Calculated properties

1. La4As2SbP [P4/mmm]: PBEsol volume 29 Å³ per atom
2. AlB2-type TiB2 [P6/mmm], Sr substituting for Ti, 1 in 8: LDA (remark: doubtful: it includes the strain energy of another functional's geometry) substitution energy 7.2 eV
3. PdFeOTe [P4/nmm, #129]: r2SCAN (remark: doubtful: it includes the strain energy of another functional's geometry) formation energy -0.7 eV per atom
4. WCr [Pm-3m, #221], (110) facet, 4.2 Å thin film: PBEsol+DMFT largest lasting moment of a d shell in the paramagnet 0.333 μB, largest instantaneous moment of a d shell 1.983 μB, mass enhancement of the quasiparticles 1.233
5. InAl2As2Sb [I-4m2, #119]: HSE06 calculated band gap 1.4 eV
6. Zr2TiMoSe8 [C2/m]: HSE06 density of states within about 0.4 eV of the Fermi level 0.387 states/eV per atom
7. Ga2PAs [R-3m], (0001) surface, 13.0 Å film: r²SCAN+rVV10 calculated band gap 0.0 eV [expt.: bulk Ga2PAs (alloy, F-43m): band gap = 2.0 eV (300 K)]
8. PdSn [P63/mmc, #194]: r²SCAN+SOC density of states within about 0.2 eV of the Fermi level 0.450 states/eV per atom, mean Fermi velocity 8.459 10⁵ m/s
9. NaMoO3F [P21/m, #11], (010) facet, 7.4 Å thin film: LDA electron affinity 5.2 eV
10. Zr6BiSb [Pm-3], Cd substituting for Bi, 1 in 4: r²SCAN-L density of states within about 0.4 eV of the Fermi level 1.295 states/eV per atom
11. Ag7Cu2 [P-1]: LDA density of states within about 0.2 eV of the Fermi level 0.252 states/eV per atom
12. CdZn4SeTe4 [Imm2, #44], (100) facet, 4.3 Å thin film: PET-OMat-S (machine-learned potential) surface energy 0.2 J/m²